Simulation summary

Formula, Space group, System, Theory, Volume [Å³ per atom], experimental value
GeSc2Se2Te2, #166, at 1 GPa, PBE+D3(BJ), 26.3, -
MnFe3Pd2Ni2 intermetallic, #99, -, DFT (PBE), 12.9, -
ordered Al0.75Sc0.25N, #215, -0.8% uniaxial strain along [110], DFT (PBE), 11.6, -
α-AgF2, #61, +2% biaxial strain in the (001) plane, optB88-vdW, 14.3, unstrained AgF2 (Pbca): volume = 13.59 Å³/atom (diffraction)
ordered Cd0.5Hg0.5S, #8, -1% uniaxial strain along [100], Stillinger-Weber (force field), 24.9, -
beta-LiAsSe2, -, -, DFT (PBEsol), 20.7, "volume = 21.74 Å³/atom (100 K, diffraction)"
L12 CuNi3, -, at 6 GPa, r2SCAN meta-GGA, 10.4, -
potassium sodium nickel fluoride (KNaNiF4), #42, -1.5% biaxial strain in the (001) plane, DFT (PBE), 14.2, -
CdI2-type PtSe2, -, -2% biaxial strain in the (0001) plane, PBE+D3(BJ), 19.5, unstrained PtSe2 (P-3m1): volume = 20.18 Å³/atom (diffraction)
ordered Zr0.5Ti0.5Ge, #59, at 9 GPa, PET-OMat-S (machine-learned potential), 16.7, -
rubidium zirconium platinum bromide (Rb4ZrPtBr12), #164, -, SevenNet-0 (machine-learned potential), 37.0, -
alpha-cristobalite SiO2, -, -0.5% uniaxial strain along [001], Tersoff (force field), 15.3, unstrained SiO2 (P41212): volume = 14.27 Å³/atom (diffraction)
Ag2Ni3Sn2 intermetallic, #12, +0.75% uniaxial strain along [010], DFT (PBE), 17.7, -
ordered Si0.125Ge0.875, #215, -1% biaxial strain in the (001) plane, Tersoff (force field), 22.0, -
SbBr4, #65, -, vdW-DF, 36.7, -
Ga2AlAs2Sb, #119, -, DFT (PBE), 25.7, -